Calculated properties

PBEsol run on AgTe2S [#8] (remark: doubtful) finished: electron-phonon coupling parameter = 0.959
HSE12s run on Ni2AuGa [#123], biaxial ε∥ = -1.2%, (001) plane finished: volume per atom = 12.8 Å³ per atom
r2SCAN run on Ga5N2P2As [#160] (remark: without LO-TO splitting) finished: highest Γ-point phonon frequency = 634 cm⁻¹
HSE06 run on TaWMo2 [Cmmm] finished: computed Eg = 0.00 eV
r2SCAN run on CdHg2Te3 [#36] finished: lowest ω_opt(Γ) (< 0 if imaginary) = 18.11 cm⁻¹
TM run on LiGaS2 [#115] finished: computed Eg^dir = 2.526 eV; vs experiment: LiGaS2 (orthorhombic Pna21): band gap 4.15 eV (single crystal, optical absorption)
MACE-MPA-0 (machine-learned potential) run on ScTaP [P4/nmm] finished: formation energy per atom = -0.90 eV/atom
PBE0 run on KLiSe6At2 [#146] finished: computed Eg^dir = 2.487 eV
r2SCAN run on Co4Zn [#87] finished: DOS within ~0.2 eV of EF = 0.682 states/eV per atom, spin polarization P close to the Fermi level = -59.18 %, maximum local spin moment = 1.836 Bohr magnetons
rigid-ion Morse (force field) run on Ba3Sn2O7 [Cmmm], +1% biaxial strain in the (001) plane finished: strain energy Es = 1.932 meV per atom, half-trace of the in-plane stress tensor (compression negative) = 2.011 GPa
MACE-MPA-0 (machine-learned potential) run on Ta6PdSb [#200] finished: volume per atom = 17.7 Å³ per atom
PBEsol run on Sr2Li2HfSe5 [#12], biaxial ε∥ = -1%, (001) plane finished: strain energy Es = 1.419 meV per atom, half-trace of the in-plane stress tensor (compression negative) = -0.971 GPa
WC run on AgTi [#187] finished: DOS within ~0.2 eV of EF = 0.776 states/eV per atom
BEEF-vdW run on Cu2PdZn4 [#139] finished: formation energy per atom = -0.15 eV/atom
RPA@r2SCAN run on RbNaPtH2 [R3m] finished: formation energy per atom = -0.26 eV/atom
PBEsol run on AgSr2Br5 [C2/c] finished: lowest ω_opt(Γ) (< 0 if imaginary) = 25.49 cm⁻¹, one-third of the trace of the high-frequency dielectric tensor = 4.140, n∞ (orientational average) = 2.035